Calculations on K<sub>3</sub>TeF in Pm-3m, No. 221 with hybrid DFT (HSE06) yield a calculated band gap of 3.4 eV.
Calculations on Li2CaCu2P2 in R-3m with hybrid DFT (HSE06) yield a calculated band gap of 0.1 eV.
Calculations on K<sub>2</sub>TeO<sub>3</sub> in P-3, No. 147 with r2SCAN+rVV10 yield a calculated band gap of 3.9 eV.
With hybrid DFT (HSE06), we obtain for BeZn<sub>4</sub>O<sub>5</sub> in I-4, No. 82 a calculated band gap of 3.2 eV.
With HSE06+D3, we obtain for BrCl<sub>3</sub> in P2<sub>1</sub>, No. 4 a calculated band gap of 3.0 eV.
Calculations on Ga<sub>2</sub>S<sub>3</sub> in Pmmn, No. 59 with hybrid DFT (HSE06) yield a calculated band gap of 2.8 eV. Measurements on Ga2S3 (α, monoclinic, Cc) find an optical gap of 3.44 eV.
Calculations on TlSe-type InTlS<sub>2</sub> with hybrid DFT (HSE06) yield a calculated band gap of 1.4 eV. Experiment gives InTlS2 (C2/c) a band gap of 2.2 eV (indirect).
With r2SCAN+rVV10, we obtain for Sn<sub>3</sub>Cd<sub>3</sub>Lu<sub>2</sub> in R-3m, No. 166 a calculated band gap of 0.0 eV.
With hybrid DFT (HSE06), we obtain for NaSbS<sub>2</sub> in Cc, No. 9 a calculated band gap of 1.7 eV. In experiments on NaSbS2 (monoclinic, C2/c), the band gap is 1.73 eV (powder, 300 K, UV-Vis diffuse reflectance).
With hybrid DFT (HSE06), we obtain for RaSiO<sub>3</sub> in Cmc2<sub>1</sub>, No. 36 a calculated band gap of 5.5 eV.
Calculations on BiMg<sub>2</sub>O<sub>6</sub>P in Pnma, No. 62 with hybrid DFT (HSE06) yield a calculated band gap of 5.1 eV.
Calculations on Sr<sub>4</sub>Cl<sub>5</sub>F<sub>3</sub> in Pm, No. 6 with hybrid DFT (HSE06) yield a calculated band gap of 6.9 eV.